First-principles data

crystal; method; average volume per atom [Å³ per atom]; experimental value
TbIG (Tb3Fe5O12); optB88-vdW; 11.9; volume = 12.02 Å³/atom (diffraction)
α-SeO2; HSEsol; 14.4; volume = 14.75 Å³/atom (286 K, diffraction)